1. ScInN2 (P3m1, trigonal): DFT-PBEsol formation energy -0.9 eV per atom
2. LiGaGe (P63mc): DFT-PBEsol formation energy -0.3 eV per atom
3. WMoGe (I-4m2, tetragonal): DFT-PBEsol formation energy 0.7 eV per atom
4. TiMoC (R3m, rhombohedral): DFT-PBE (remark: doubtful: it includes the strain energy of another functional's geometry) formation energy -0.5 eV per atom
5. NaAlSi (P4/nmm, tetragonal): DFT-r2SCAN formation energy -0.1 eV per atom
6. Ti2CuAg (P4/mmm, tetragonal): DFT-PBE formation energy 0.0 eV per atom
7. wurtzite BP (P63mc): DFT-r2SCAN formation energy -0.5 eV per atom; vs experiment: BP (F-43m): formation enthalpy -115.5 kJ/mol (298 K, fluorine combustion calorimetry)
8. ZrWN (P3m1, trigonal): DFT-r2SCAN formation energy -0.7 eV per atom
9. NbW2 (I4/mmm): PET-MAD-S 1.6 (machine-learned potential) formation energy 0.0 eV per atom
10. BaSr3N2Br2 (Pm): PET-OMAD-S (machine-learned potential) formation energy -1.4 eV per atom
11. B2 rhodium aluminide: DFT-r2SCAN formation energy -1.2 eV per atom; vs experiment: formation enthalpy -212.7 kJ/mol (powder, direct synthesis calorimetry)
12. Ge3Si5 (P-4m2): DFT-PBEsol formation energy 0.0 eV per atom
13. L12 Pd3Au (Pm-3m): PET-OMAD-S (machine-learned potential) formation energy -0.1 eV per atom
14. InW3 (Fm-3m): DFT-r2SCAN formation energy 0.6 eV per atom
15. Zr2RuSi (P63/mmc, hexagonal): AM05 formation energy -0.3 eV per atom
16. HfTa3C4 (Pm-3m, cubic): DFT-PBEsol formation energy -0.8 eV per atom
17. Ti2NbCN2 (I4mm, tetragonal): r²SCAN+SOC (remark: doubtful: it includes the strain energy of another functional's geometry) formation energy -1.4 eV per atom
18. HfZrC2 (P-6m2, hexagonal): DFT-PBEsol formation energy -0.7 eV per atom
19. WHfSi (I4mm, tetragonal): AM05 formation energy -0.3 eV per atom
20. cubic perovskite CsCdBr3 (Pm-3m): DFT-r2SCAN formation energy -1.6 eV per atom; vs experiment: CsCdBr3 (P63/mmc): formation enthalpy -743 kJ/mol (powder, 298.1 K, solution calorimetry)
21. TaW2MoC4 (Pmm2, orthorhombic): SevenNet-0 (machine-learned potential) formation energy -0.1 eV per atom
22. calcite-type magnesium carbonate: DFT-PBE formation energy -2.0 eV per atom; vs experiment: formation enthalpy -1112.9 kJ/mol (298 K)
23. ZrTiN2 (R3m, rhombohedral): DFT-r2SCAN formation energy -1.6 eV per atom
24. gamma-TiAl (P4/mmm): DFT-PBEsol formation energy -0.4 eV per atom; vs experiment: formation enthalpy -72.7 kJ/mol, or -0.377 eV per atom